Simulation summary

- trigonal Cu₂InGaO₄ [P3̄m1, trigonal], 1 + 1 superlattice: RPBE+D3 (remark: doubtful: it includes the strain energy of another functional's geometry) formation energy -1.14 eV/atom
- Bi₂Te₂S, two-dimensional (2D) nanosheet, two layers, turned 180°, Te over Te: r2SCAN+rVV10 ionization potential 5.54 eV
- GeSb₂S₄, two-dimensional (2D) nanosheet, two layers, parallel, S over a deeper S: rev-vdW-DF2 (remark: doubtful) work function 4.91 eV
- PtSSe, two-dimensional (2D) nanosheet: PBE+D3(BJ) lattice constant a 3.619 Å, mean distance to the nearest neighbour 2.444 Å, height between the outermost atoms 2.580 Å
- cubic TiFeSn [F4̄3m, cubic]: PBE formation energy -0.10 eV/atom
- orthorhombic SiGeO₄ [Pmma, orthorhombic], 2 + 2 superlattice: GLLB-SC electron effective mass 0.58 m_e
- orthorhombic TaNbW₂Mo₂ [Amm2, orthorhombic], 1 + 1 superlattice: SevenNet-l3i5 (machine-learned potential) formation energy -0.11 eV/atom
- orthorhombic Cd₂SeSO₈ [Amm2, orthorhombic], 1 + 1 superlattice: rSCAN hole mass (harmonic mean over directions) 1.738 m_e
- Zr4C2SeS [P-6m2], 1 + 1 superlattice: MACE-MPA-0 (machine-learned potential) elastic Debye temperature 513.0 K
- monoclinic NaLiMgGeO₄ [C2/m, monoclinic], 2 + 2 superlattice: SevenNet-0 (machine-learned potential) bulk modulus 98 GPa
- epsilon-tantalum nitride [P6̄2m, hexagonal]: r2SCAN volume 11.4 Å³/atom [experimental value: volume = 11.34 Å³/atom (diffraction)]
- hexagonal TaPbS₂ [P6₃/mmc, hexagonal]: PBE (remark: doubtful) density of states within about 0.4 eV of the Fermi level 0.328 states/eV per atom
- monoclinic AlVSe₂S₂ [Pm, monoclinic], 1 + 1 superlattice: PBE+D3(BJ) magnetic moment 0.04 μB/atom
- Li6O2BrCl [P4/mmm], 1 + 1 superlattice: r2SCAN formation energy -1.98 eV/atom
- orthorhombic Pd₂GeSi [Pmc2₁, orthorhombic]: PET-MAD-S 1.6 (machine-learned potential) volume 15.5 Å³/atom
- MgFeS2O8 [Amm2], 2 + 2 superlattice: PBE magnetic moment 0.33 μB/atom
- orthorhombic PtPdSi₂ [Pmc2₁, orthorhombic]: MACE-MPA-0 (machine-learned potential) bulk modulus 166 GPa
- CuNi [P4/nmm], 2 + 2 superlattice: PBE density 8.912 g/cm³, mean distance to the nearest neighbour 2.491 Å, lattice constant a 2.521 Å, lattice constant c 7.167 Å, mean distance from Ni to its 12 nearest neighbours 2.506 Å, mean distance from Cu to its 12 nearest neighbours 2.545 Å
- gallium(II) sulfide, two-dimensional (2D) nanosheet, two layers, parallel, S over a hollow: PBE+D3(BJ) lattice constant a 3.606 Å, mean distance to the nearest neighbour 2.356 Å, height between the outermost atoms 12.39 Å, spacing of the two layers' centres 7.727 Å
- rhombohedral InGaO₃ [R3c, rhombohedral]: PBE density 6.705 g/cm³, mean distance to the nearest neighbour 2.001 Å, lattice constant a 5.330 Å, lattice constant c 14.04 Å, mean distance from Ga to its 6 nearest neighbours 2.057 Å
- tungsten ditelluride, two-dimensional (2D) nanosheet, two layers, turned 180°, Te over W: WC ionization potential 4.71 eV
- orthorhombic La₃Lu [Imm2, orthorhombic]: PBEsol volume 32.9 Å³/atom
- monoclinic ZrTaGe₂Si₂ [C2, monoclinic], 1 + 1 superlattice: PET-MAD-S 1.6 (machine-learned potential) formation energy -0.41 eV/atom
- cubic Li₂CuGe [F4̄3m, cubic]: RPBE density of states within about 0.4 eV of the Fermi level 0.264 states/eV per atom
- NbSSe, two-dimensional (2D) nanosheet, two layers, turned 180°, Se over a hollow: r2SCAN (remark: doubtful) work function 6.02 eV
- bcc chromium: revPBE density of states within about 0.4 eV of the Fermi level 0.722 states/eV per atom
- orthorhombic Cd₄SSe₂Te [Pmmm, orthorhombic]: LAK density of states within about 0.4 eV of the Fermi level 0.115 states/eV per atom
- NbNBr, two-dimensional (2D) nanosheet, two layers, parallel, Br over N: LDA (remark: doubtful) work function 5.08 eV
- rhombohedral Fe₂Co₂PdPtNi₂ [R3m, rhombohedral], 2 + 2 superlattice: r2SCAN magnetic moment 1.61 μB/atom
- monoclinic Cu₃TeSe [Pm, monoclinic], 2 + 2 superlattice: PBEsol formation energy -0.07 eV/atom
- monoclinic PdRuCo₈ [P2/c, monoclinic], 2 + 2 superlattice: MACE-MPA-0 (machine-learned potential) bulk modulus 190 GPa
- cubic aluminum phosphide: PBE hole mass (harmonic mean over directions) 0.354 m_e